compound; functional; atomic volume [A^3/atom]; expt.
B3 aluminum antimonide; AFQMC; 28.9; volume = 28.86 Å³/atom (diffraction)